DFT results

orthorhombic AuAg2Cl4 (Cmmm, #65) | HSE06 | calculated minimum direct band gap: 1.05 eV
triclinic Rb6As2Te7 (P-1, #2) | r2SCAN+rVV10 | first-step O2 uptake by mass: 2.5 %
θ-alumina (C2/m, #12) | HSE06 | calculated energy band gap: 6.6 eV; vs lab value: band gap 7.4 eV (θ)
tetragonal PbCs (P42/n, #86) | r2SCAN | E_form: -0.2 eV atom⁻¹
rhombohedral AlAc2YO6 (R-3, #148) | HSE06 | total magnetic moment per atom: 0.0 μ_B/atom
tetragonal Zn2Li3PN4 (I-42m, #121) | r2SCAN | shear modulus G: 74 GPa | E: 185 GPa
monoclinic FeMnY2O6 (P21/c, #14), transition: Néel | r2SCAN+U fit to orders | MFA antiferromagnetic transition temperature T_N by energy-mapping analysis: 326 K | paramagnetic Curie temperature θ_p by total-energy mapping of magnetic orders: -355 K | magnon bandwidth W from a fit to the energies of magnetic configurations: 42 meV | magnon velocity from energy mapping: 15.4 km s⁻¹
monoclinic Co4F15 (P2/m, #10) | r2SCAN+U (remark: the magnetic order is undecided) | total magnetic moment per atom: 0.0 μ_B/atom
WF4 (I4/mmm) | r2SCAN+U | maximum atomic magnetic moment μ_max: 0.87 μ_B | saturation magnetisation μ_0M_s: 0.00 T | ferromagnetic stabilization energy relative to the lowest competing magnetic order: -43 meV per magnetic atom
orthorhombic WKF4 (Immm, #71) | r2SCAN | E_form: -2.6 eV atom⁻¹
HoAu2 (Imma) | PBE | average volume per atom: 22 Å3/atom; vs lab value: HoAu2 (I4/mmm): volume 20.15 Å³/atom (diffraction)
hexagonal PbNiGd (P-62m, #189) | r2SCAN | average volume per atom: 21 Å3/atom
NiF3 (P312) | r2SCAN | density: 4.74 g cm⁻³ | ΔE vs. competing phases: 27 meV atom⁻¹ | cohesive energy (E_coh): 3.75 eV atom⁻¹
wurtzite MgS (P63mc) | PBE | E_form: -1.4 eV atom⁻¹; vs lab value: MgS (Fm-3m): formation enthalpy -346 kJ/mol, or -1.793 eV/atom (298.15 K)
rhombohedral Mg2TiO6Te (R-3, #148) | r2SCAN+rVV10 | average volume per atom: 12 Å3/atom
hexagonal Au2CuMg3Ho3 (P-62m, #189) | r2SCAN (remark: 4f moments left out) | total magnetic moment per atom: 0.0 μ_B/atom